r2SCAN gives cubic Pd3ScB [#221] a Poisson's ratio (Hill average) of 0.436. PBEsol predicts that PbIn2O4 [Fd-3m] (on the lattice of CaIn2O4) has a Poisson's ratio (Hill average) of 0.443, a longitudinal speed of sound in a polycrystal of 4.838 km/s, a transverse speed of sound in a polycrystal of 1.544 km/s and an elastic Debye temperature of 216.4 K. PBEsol predicts that tetragonal CdNi2Sc3 [#123] has a Poisson's ratio (Hill average) of 0.335, a longitudinal speed of sound in a polycrystal of 4.969 km/s, a transverse speed of sound in a polycrystal of 2.473 km/s and an elastic Debye temperature of 320.2 K. PBEsol gives cubic Cu3Ni4LuO12 [#204] a Poisson's ratio (Hill average) of 0.330, a longitudinal speed of sound in a polycrystal of 6.915 km/s, a transverse speed of sound in a polycrystal of 3.481 km/s and an elastic Debye temperature of 558.9 K. HSE06 gives MgSnCl6 [R-3] (remark: doubtful: two programs disagree under PBEsol) a Poisson's ratio (Hill average) of 0.201. r2SCAN predicts that Rb2SeBr6 [Fm-3m] (on the lattice of Rb2SeCl6) has a Poisson's ratio (Hill average) of 0.313, a longitudinal speed of sound in a polycrystal of 3.540 km/s, a transverse speed of sound in a polycrystal of 1.848 km/s and an elastic Debye temperature of 202.1 K. PBEsol gives cubic Mo5Zr3 [#229] a Poisson's ratio (Hill average) of 0.409, a longitudinal speed of sound in a polycrystal of 5.102 km/s, a transverse speed of sound in a polycrystal of 2.000 km/s and an elastic Debye temperature of 261.6 K. r2SCAN gives rhombohedral Hf2BiKO6 [#146] (remark: doubtful: two programs disagree under PBEsol) a Poisson's ratio (Hill average) of 0.221 and a longitudinal speed of sound in a polycrystal of 5.096 km/s. PBEsol gives ZrCu4Cd [F-43m] a Poisson's ratio (Hill average) of 0.295, a longitudinal speed of sound in a polycrystal of 5.162 km/s, a transverse speed of sound in a polycrystal of 2.786 km/s and an elastic Debye temperature of 383.9 K. r2SCAN gives Rb2NbCl6 [Fm-3m] (on the lattice of Rb2NbBr6) a Poisson's ratio (Hill average) of 0.179, a longitudinal speed of sound in a polycrystal of 1.707 km/s, a transverse speed of sound in a polycrystal of 1.067 km/s and an elastic Debye temperature of 109.0 K. PBEsol predicts that cubic MoNb4Ti [#216] (on the lattice of TiV4Mo) has a Poisson's ratio (Hill average) of 0.410, a longitudinal speed of sound in a polycrystal of 6.951 km/s, a transverse speed of sound in a polycrystal of 2.720 km/s and an elastic Debye temperature of 380.6 K. r2SCAN predicts that cubic NbAlCa2O6 [#225] has a Poisson's ratio (Hill average) of 0.253, a longitudinal speed of sound in a polycrystal of 8.874 km/s, a transverse speed of sound in a polycrystal of 5.106 km/s and an elastic Debye temperature of 752.8 K. PBEsol predicts that rock-salt InN [Fm-3m] has a Poisson's ratio (Hill average) of 0.255, a longitudinal speed of sound in a polycrystal of 6.123 km/s, a transverse speed of sound in a polycrystal of 3.510 km/s and an elastic Debye temperature of 499.3 K. In the lab, InN (P63mc) shows a Debye temperature of 660 K (298 K). HSE06 predicts that cubic CaSiO3 perovskite [Pm-3m] has a Poisson's ratio (Hill average) of 0.217, a longitudinal speed of sound in a polycrystal of 10.52 km/s, a transverse speed of sound in a polycrystal of 6.322 km/s and an elastic Debye temperature of 998.0 K. In experiments on CaSiO3 (wollastonite, P-1), the longitudinal speed of sound is 7.48 km/s, the transverse speed of sound is 4.26 km/s and the Debye temperature is 594 K (from elastic constants). r2SCAN gives cubic FeCrV2 [#225] a Poisson's ratio (Hill average) of 0.292, a longitudinal speed of sound in a polycrystal of 7.445 km/s, a transverse speed of sound in a polycrystal of 4.033 km/s and an elastic Debye temperature of 589.2 K. HSE06 gives SrCo2SiGe [I4mm] a Poisson's ratio (Hill average) of 0.171, a longitudinal speed of sound in a polycrystal of 5.405 km/s, a transverse speed of sound in a polycrystal of 3.405 km/s and an elastic Debye temperature of 435.9 K. PBEsol predicts that cubic PdRhV6 [#200] has a Poisson's ratio (Hill average) of 0.307, a longitudinal speed of sound in a polycrystal of 6.682 km/s, a transverse speed of sound in a polycrystal of 3.526 km/s and an elastic Debye temperature of 495.9 K. PBEsol predicts that cubic Pt2Ta [#227] has a Poisson's ratio (Hill average) of 0.298, a longitudinal speed of sound in a polycrystal of 4.844 km/s, a transverse speed of sound in a polycrystal of 2.601 km/s and an elastic Debye temperature of 342.1 K. WC predicts that rock-salt KCl has a Poisson's ratio (Hill average) of 0.264, a longitudinal speed of sound in a polycrystal of 3.861 km/s, a transverse speed of sound in a polycrystal of 2.185 km/s and an elastic Debye temperature of 231.0 K. When KCl (Fm-3m) is measured, the Poisson's ratio is 0.279 (295 K, Voigt-Reuss-Hill average of measured elastic constants), the longitudinal speed of sound is 3.92 km/s (298 K), the transverse speed of sound is 2.19 km/s (300 K, isotropic average from single-crystal constants) and the Debye temperature is 235 K (cubic). AM05 gives cubic NbRb2Br6 [#225] a Poisson's ratio (Hill average) of 0.277, a longitudinal speed of sound in a polycrystal of 2.061 km/s, a transverse speed of sound in a polycrystal of 1.145 km/s and an elastic Debye temperature of 117.7 K. PBEsol predicts that cubic CdCu4Ti [#216] has a Poisson's ratio (Hill average) of 0.294, a longitudinal speed of sound in a polycrystal of 5.296 km/s, a transverse speed of sound in a polycrystal of 2.860 km/s and an elastic Debye temperature of 400.9 K. LDA gives cubic PbPtTi [#216] (on the lattice of HfPtPb) a Poisson's ratio (Hill average) of 0.321, a longitudinal speed of sound in a polycrystal of 3.694 km/s, a transverse speed of sound in a polycrystal of 1.895 km/s and an elastic Debye temperature of 228.2 K. PBEsol gives beta-AlCo a Poisson's ratio (Hill average) of 0.246, a longitudinal speed of sound in a polycrystal of 7.481 km/s, a transverse speed of sound in a polycrystal of 4.343 km/s and an elastic Debye temperature of 641.0 K. Experimentally, it has a Debye temperature of 630 K (calorimetric, adiabatic low-temperature calorimetry). r2SCAN predicts that A15 Cr3Ru [Pm-3n] has a Poisson's ratio (Hill average) of 0.330, a longitudinal speed of sound in a polycrystal of 7.011 km/s, a transverse speed of sound in a polycrystal of 3.534 km/s and an elastic Debye temperature of 513.8 K. r2SCAN gives cubic Ni2Y2O7 [#227] a Poisson's ratio (Hill average) of 0.264, a longitudinal speed of sound in a polycrystal of 7.951 km/s, a transverse speed of sound in a polycrystal of 4.503 km/s and an elastic Debye temperature of 676.1 K. PBEsol predicts that vacancy-ordered double perovskite Cs2TeCl6 has a Poisson's ratio (Hill average) of 0.264, a transverse speed of sound in a polycrystal of 1.319 km/s and an elastic Debye temperature of 138.3 K. r2SCAN gives spinel Ni3Se4 a Poisson's ratio (Hill average) of 0.338, a longitudinal speed of sound in a polycrystal of 4.826 km/s, a transverse speed of sound in a polycrystal of 2.385 km/s and an elastic Debye temperature of 307.3 K. PET-MAD-S 1.6 (machine-learned potential) predicts that trigonal TiNa2N2 [#164] (on the lattice of Cu2TiN2) has a Poisson's ratio (Hill average) of 0.273, a longitudinal speed of sound in a polycrystal of 6.354 km/s, a transverse speed of sound in a polycrystal of 3.550 km/s and an elastic Debye temperature of 544.7 K. LDA predicts that cubic Zn2YAl [#225] has a Poisson's ratio (Hill average) of 0.387, a longitudinal speed of sound in a polycrystal of 4.356 km/s, a transverse speed of sound in a polycrystal of 1.869 km/s and an elastic Debye temperature of 245.0 K. r2SCAN predicts that cubic PdP2 [#205] (on the lattice of NiP2) has a Poisson's ratio (Hill average) of 0.322, a longitudinal speed of sound in a polycrystal of 8.404 km/s, a transverse speed of sound in a polycrystal of 4.305 km/s and an elastic Debye temperature of 604.7 K. PBEsol predicts that orthorhombic FeYC2 [#38] has a Poisson's ratio (Hill average) of 0.291, a longitudinal speed of sound in a polycrystal of 7.007 km/s, a transverse speed of sound in a polycrystal of 3.804 km/s and an elastic Debye temperature of 555.1 K. r2SCAN predicts that cubic Ba4AsS3 [#221] has a Poisson's ratio (Hill average) of 0.282, a longitudinal speed of sound in a polycrystal of 3.973 km/s, a transverse speed of sound in a polycrystal of 2.187 km/s and an elastic Debye temperature of 223.9 K.